Calculated properties

Q: What does revPBE0 give for LiIBr2 [No. 194] (-1% axial strain in the [1-100] direction)?
A: The calculated band gap is 2.5 eV.

Task: estimate the SCAN0 result for WZ gallium arsenide (biaxial ε∥ = -1.5%, (11-20) plane).
Answer: calculated band gap 2.1 eV
Measurements on unstrained GaAs (zincblende, F-43m) find a band gap of 1.43 eV.

Task: estimate the r2SCAN+SOC result for NbNiTe [No. 156].
Answer: calculated band gap 0.0 eV

Task: estimate the rVV10 result for ZrHf4S9Te [No. 156] (+1.5% axial strain in the [11-20] direction).
Answer: calculated band gap 0.0 eV

Task: estimate the RS-DDH result for Cu2Ba2O3 [No. 12].
Answer: calculated band gap 4.2 eV

Q: What does SCAN give for Al5TaTi2 [No. 139]?
A: The calculated band gap is 0.0 eV.

Task: estimate the DFT-PBEsol result for CoCeGe3 [No. 107].
Answer: calculated band gap 0.0 eV
When it is measured, the band gap is 0 eV (BaNiSn3 type, a metal, no gap).

Task: estimate the DD-r2SCANH result for InTe [R3m].
Answer: calculated band gap 1.2 eV
When InTe (I4/mcm) is measured, the band gap is 0.22 eV (polycrystal, optical absorption).